How well do first-principles methods describe KNp2Se6 (Immm)?

Volume
- experiment: 26.72 Å³/atom (296 K, diffraction)
- calculated, SevenNet-l3i5 (machine-learned potential): 27.79 Å³/atom
- calculated, r2SCAN+rVV10: 27.85 Å³/atom
- calculated, r2SCAN meta-GGA: 28.61 Å³/atom
- calculated, DFT (PBEsol): 25.69 Å³/atom